[GGA-PBEsol] Au1 Cs1 S1 (space group Cmcm): G_VRH = 6.26 GPa, VRH-averaged elastic modulus E = 16.36 GPa, Voigt-Reuss-Hill Poisson ratio ν_VRH = 0.307, polycrystalline longitudinal sound velocity = 1.914 km s⁻¹, transverse elastic wave velocity in the polycrystal = 1.009 km s⁻¹
[evGW0@r2SCAN] As2 Ga5 In1 P4 (space group P3m1), at the lattice parameters of InAl5P4As2: theoretical band-gap energy = 1.37 eV
[r²SCAN] Ag1 Au1 Zr2 (space group P4/mmm), at the lattice parameters of Zr2AuZn: ρ0λ within the basal plane = 5.646 10⁻¹⁶ Ω m², (ρλ)_c = 8.669 10⁻¹⁶ Ω m²
[HISS+SOC] V5Ru (space group Cmmm): volume = 12.9 A^3/atom
[SevenNet-l3i5 (machine-learned potential)] Mn4 Si3 Sn1 Y2 (space group Amm2): B0 = 108 GPa
[MACE-MPA-0 (machine-learned potential)] Li2BaSe2 (space group I4/mmm) (remark: without LO-TO splitting): highest phonon wavenumber at q = 0 (without LO–TO splitting) = 385 cm⁻¹
[r²SCAN] Al1 B2 Ga2 Sb5 (space group R3m): volumetric mass density = 5.393 g/cm3, mean NN distance = 2.446 Å, a-axis lattice constant = 4.093 Å, c lattice constant = 50.73 Å, mean distance between the Sb site and its first-shell neighbors = 2.512 Å
[SG4] chalcopyrite copper indium selenide (space group I-42d) (remark: without LO-TO splitting): highest phonon wavenumber at q = 0 (without LO–TO splitting) = 212 cm⁻¹ [experimental value: highest zone-centre phonon = 212 cm⁻¹ (unpolarised far-infrared reflectivity)]
[evGW0@r2SCAN] Cd1 Mg2 Te4 Zn1 (space group Pmm2): theoretical band-gap energy = 2.91 eV
[HSE] Ge4 Pd3 Pt1 (space group Pm): volume = 16.1 A^3/atom
[r2SCAN+D3(BJ)] Se (elemental selenium) (space group P3121), +1.5% [11-20]/[0001] shear strain: lowest q = 0 optical phonon frequency ν_opt (minus sign if imaginary) = 107.0 cm⁻¹
[GGA-PBEsol] MgAl3 (space group Pm-3m): volume = 17.4 A^3/atom
[MACE-MPA-0 (machine-learned potential)] Mg1 O6 Pb2 Ru1 (space group C2/m): lowest q = 0 optical phonon frequency ν_opt (minus sign if imaginary) = 47.15 cm⁻¹
[r2SCAN+rVV10] Br2 Pt1 Te1 (space group P21/m): lowest q = 0 optical phonon frequency ν_opt (minus sign if imaginary) = 34.68 cm⁻¹
[r²SCAN] Ba1 P2 Ta1 (space group R-3m): average DOS within approximately ±0.2 eV of the Fermi level = 0.548 states/eV per atom, mean Fermi speed = 4.356 10⁵ m/s
[HSE] Ge1 Hf1 Se1 (space group P4/nmm): theoretical band-gap energy = 0.00 eV